formula  space group  case  functional  theoretical band gap [eV]  experiment
Al2 Ga3 In1 N6  Cm  +2% biaxial strain in the (001) plane, other dimensions held  HSE06@PBE  2.67  -
Bi1 Ge1 Sb1 Te4  R-3m  at 8 GPa  r²SCAN  0.00  Bi1 Ge1 Sb1 Te4 (trigonal, R-3m) at ambient pressure: band gap = 0.2 eV
Mo1 O9 Re2  P4/mmm  -3% uniaxial strain along [110]  RPBE  0.00  -
O3 Pb1 Zr1  Amm2  -  HSE06@PBE  3.66  -
Ge1 O8 Si3  C2/m  -  HSE06  5.81  -
Br1 K1 La1 N1  R3m  +1.6% biaxial strain in the (11-20) plane, other dimensions held  HSE06  3.01  -
Cs2 Cu1 Nb1 Se4  Fddd  at 1 GPa  GGA-PBEsol  1.65  -
C2 Hf1 Si1  P63mc  at 10 GPa  HSE06@PBE  1.68  -
Ru3IrO8  C2/m  -1.5% biaxial strain in the (001) plane  revTPSS  0.00  -
cubic ZrO2  Fm-3m  -  RPBE  3.40  band gap = 5.8 eV (cubic fluorite, indirect)
Co1 Rh1  P-6m2  +1.2% biaxial strain in the (10-10) plane  vdW-DF  0.00  -
Ga2 Se1 Te1  -  sheet, +4.5% uniaxial strain along a shortest lattice vector, other dimensions held  GGA-PBEsol  1.01  -
As3 In4 N1  Pmm2  -  r²SCAN  0.00  -
Ba2SrPbO  P4/mmm  +2.4% biaxial strain in the (001) plane  HSE06  0.19  -
Ag2CoAl  P3m1  at 2.5 GPa  optB88-vdW  0.00  -
Ga2 Te4 Zn1  Fmm2  -  r²SCAN+D3(BJ)  0.82  Ga2 Te4 Zn1 (defect chalcopyrite, I-4): band gap = 1.35 eV (298 K, structure uncertain)
Cl2 Mn1  C2/m  -3% biaxial strain in the (001) plane  rev-vdW-DF2  1.48  -
CdZnSe2  P-4m2  -  PBE0  2.56  CdZnSe2 (alloy, F-43m): band gap = 2.1 eV (experimental value quoted from Adachi's 2009 compilation)
vacancy-ordered double perovskite Cs2PdCl6  Fm-3m  -  HSE06@PBE  2.70  -
Nb1 Pt1 S4  C2/m  at 1 GPa  r²SCAN+rVV10  0.00  -
Nb2 S3 Se1  R3m  -  GFN1-xTB (tight binding)  0.00  -
W2MoCrC4  Pmm2  Pmm2 order with 67% unlike pairs  r²SCAN  0.00  -
O5 Sb1 Ta1  Pm  at 12 GPa  r²SCAN  2.95  -
Cd1 Cu2 S4 Sn1  P-3m1  at 5 GPa  HSE06  0.00  Cd1 Cu2 S4 Sn1 (I-42m) at ambient pressure: band gap = 1.38 eV